Simulation summary

Formula; Symmetry; Case; Method; Remark; Result; measured
rhombohedral KAgCl3; R-3c; initialized in the R-3c phase; r2SCAN meta-GGA; -; average DOS within approximately ±0.2 eV of the Fermi level 0.267 states/eV per atom; -
rhombohedral NaAlS2; R3m; -; DFT (PBEsol); -; "lowest q = 0 optical phonon frequency ν_opt (minus sign if imaginary) 94.61 cm^-1; direction-averaged optical dielectric constant 5.091; strong-absorption onset (α = 10 μm⁻¹) 3.500 eV; R(589 nm) 19.55 %; RI at 589 nm 2.585; Im(ñ) at 589 nm 0.000"; -
PdPtSi2; Pmc21; -; DFT (PBEsol); -; formation energy per atom -0.68 eV per atom; -
21H-carborundum; -; under biaxial strain of -2% in the (0001) plane; DFT (PBEsol); -; V/N 10.0 Å^3/atom; unstrained SiC (R3m): volume 10.36 Å³/atom (diffraction)
tetragonal FeCo2Sn; P4/mmm; under biaxial strain of +0.8% in the (001) plane; DFT (PBEsol); -; V/N 12.9 Å^3/atom; -
orthorhombic In3GaAs3Sb; Amm2; -; DFT (PBEsol); -; bulk modulus B_0 54 GPa; -
triclinic Pt2S2SeTe; P1; P1 atomic arrangement with 50% mixed pairs; rev-vdW-DF2; -; "D_calc 8.803 g cm⁻³; mean nearest-neighbor separation 2.485 Å; lattice parameter a 6.369 Å; unit cell dimension b 6.395 Å; c-axis lattice parameter 7.514 Å"; -
monoclinic Ca4MgCdP2As2; Cm; under biaxial strain of +1% in the (001) plane; HSE06 hybrid DFT; -; "longest P–X distance (X = first-shell neighbor) 2.973 Å; lattice strain perpendicular to the (001) planes -0.877 %"; -
orthorhombic silicon(IV) selenide; Ibam; under biaxial strain of -1.5% in the (001) plane; r2SCAN+D3(BJ); without LO-TO splitting; highest phonon wavenumber at q = 0 (without LO–TO splitting) 507 cm^-1; unstrained SiSe2 (bulk chain structure of edge-sharing tetrahedra, Ibam): highest zone-centre phonon 515 cm⁻¹ (Raman)
tetragonal Ba4AsTe2Br; I4/mmm; -; DFT (PBEsol); -; formation energy per atom -1.71 eV per atom; -
rhombohedral Sc6WO12; R-3; -; r2SCAN meta-GGA; doubtful; electron effective mass 4.66 m0; -
In7GaSe5S3; P3m1; at 4.5 GPa; HSE06+D3; -; V/N 24.9 Å^3/atom; -
monoclinic ZrSn3TeS7; Pm; -; DFT-LDA; doubtful: it includes the strain energy of another functional's geometry; formation energy per atom -0.82 eV per atom; -
CoRuNi2Cu8; I4/mmm; -; DFT (PBEsol); -; "elastic tensor component C13 166.1 GPa; elastic tensor component C33 244.0 GPa; elastic tensor component C44 111.0 GPa; largest single-site spin moment (m_max) 1.651 Bohr magnetons; ν_H 0.340"; -
tetragonal CoZr4N5; I4/m; AFM, alternating (001) planes; r2SCAN meta-GGA; -; total magnetic moment per atom 0.00 Bohr magnetons per atom; -
cubic Pt7In; Fm-3m; using the Hg7In cell parameters; HSE06 hybrid DFT; -; "average DOS within approximately ±0.2 eV of the Fermi level 1.732 states/eV per atom; elastic tensor component C11 -55.67 GPa; elastic tensor component C12 -24.66 GPa; elastic tensor component C44 -26.48 GPa"; -
cubic nickel diphosphide; Pa-3; -; DFT (PBEsol); doubtful: differences from other cells or methods may come from unequal k-meshes, smearings or other settings; "Hill shear modulus 103.5 GPa; Young's modulus (Voigt–Reuss–Hill average) 257.0 GPa; elastic tensor component C11 377.0 GPa; elastic tensor component C12 59.91 GPa; elastic tensor component C44 77.29 GPa"; -
BaMgC2N4; R-3m; -; r2SCAN meta-GGA; -; "elastic tensor component C11 57.93 GPa; elastic tensor component C12 50.51 GPa; elastic tensor component C13 57.67 GPa; elastic tensor component C33 243.7 GPa; elastic tensor component C44 4.89 GPa"; -
NaAlW2O8; P-3m1; -; DFT (PBEsol); -; "strong-absorption onset (α = 10 μm⁻¹) 4.733 eV; R(589 nm) 11.90 %; RI at 589 nm 2.054; Im(ñ) at 589 nm 0.000; RI at 193 nm 2.104"; NaAlW2O8 (orthorhombic): refractive index 1.658 (at 589 nm, least principal value)
trigonal TiPtSe2Te2; P3m1; ε_[1-100] = +3%, uniaxial; r2SCAN+D3(BJ); -; "average DOS within approximately ±0.2 eV of the Fermi level 0.363 states/eV per atom; E_strain 6.027 meV atom⁻¹; uniaxial stress (+ tensile, − compressive) 2.595 GPa"; -
tetragonal Eu4Sb2O; I4/mmm; (001)-plane biaxial strain: +2.4%, cell clamped out of plane; r2SCAN meta-GGA; -; total magnetic moment per atom 4.00 Bohr magnetons per atom; -
orthorhombic TaNbMo2; Pmmm; under biaxial strain of -2% in the (010) plane; DFT (PBEsol); -; "average DOS within approximately ±0.2 eV of the Fermi level 0.634 states/eV per atom; Fermi velocity averaged over the Fermi surface 7.161 10⁵ m/s; E_strain 14.02 meV atom⁻¹; average in-plane stress (tensile positive) -7.261 GPa"; -
tetragonal Pd4Ag3Al; I4/mmm; -; N12; -; V/N 15.5 Å^3/atom; -
InGa4P2Bi3; Imm2; -; DFT (PBEsol); -; formation energy per atom -0.03 eV per atom; -
monoclinic Mg6Te5Se; C2/m; -; r2SCAN meta-GGA; -; formation energy per atom -1.05 eV per atom; -
Y4GeBiSe2; Imma; -1% biaxial strain in the (001) plane; PET-MAD-S 1.6 (machine-learned potential); -; "E_strain 2.669 meV atom⁻¹; average in-plane stress (tensile positive) -1.688 GPa"; -
tetragonal CsLiSn4Cl10; I422; -; rev-vdW-DF2; doubtful: it includes the strain energy of another functional's geometry; formation energy per atom -1.36 eV per atom; -
RbCrS2O8; P-3; +3.6% shear strain between [0001] and [1-100]; r2SCAN meta-GGA; -; "largest single-site spin moment (m_max) 2.842 Bohr magnetons; E_strain 1.449 meV atom⁻¹; shear stress τ 0.907 GPa"; -
monoclinic LaY2Co4Ga2; C2/m; ε_[001] = +2.25%, uniaxial; PET-OMat-S (machine-learned potential); -; V/N 18.4 Å^3/atom; -
orthorhombic Sb2TeO6; Ccce; -; HSE06+BSE; -; binding energy E_bind of the lowest momentum-direct exciton 0.324 eV; -
tetragonal Ga3Al2As5; I-4m2; under biaxial strain of -2% in the (001) plane; r2SCAN meta-GGA; -; calculated E_g 1.56 eV; Al0.40Ga0.60As (alloy, F-43m): band gap 1.92 eV (film, 296 K, band-edge photoluminescence peak energy, composition by AES)
tetragonal Ru8Co; I4/mmm; using the Fe8Co cell parameters; GAM; -; "average DOS within approximately ±0.2 eV of the Fermi level 1.532 states/eV per atom; spin polarization near the Fermi level -12.25 %; largest single-site spin moment (m_max) 1.709 Bohr magnetons"; -